At the r²SCAN level, γ-Sr2GeSe4 (-2.25% biaxial strain in the (001) plane) shows a volume of 29 Å³ per atom. In the lab, unstrained Sr2GeSe4 (Ama2) shows a volume of 28.70 Å³/atom (diffraction). According to PBEsol+D3, CuBaGe3 (I4mm) (remark: doubtful: it includes the strain energy of another functional's geometry) has a formation energy of -0.4 eV per atom. At the BEEF-vdW level, scandium niobate (ScNbO4) (I4_1/a) shows a volume of 11 Å³ per atom. At the r²SCAN level, Al2GaInO6 (R-3) (+0.5% uniaxial strain along [0001]) shows a mean transverse strain of -0.073 %. At the HSE06 level, Zn5S2SeTe2 (R3m) (+1.5% uniaxial strain along [1-100], other dimensions held) shows a theoretical band gap of 1.2 eV. At the PBEsol level, AgLiPd2Zr2 (Amm2) shows a volume of 17 Å³ per atom. At the r2SCAN+D3(BJ) level, CdZnMg4O6 (C2/m) shows a mean electronic relative permittivity of 3.629 and a long-wavelength refractive index (mean over directions) of 1.905. According to HSE06, Pd2YLaMg2Si4 (C222) has a bulk modulus of 102 GPa.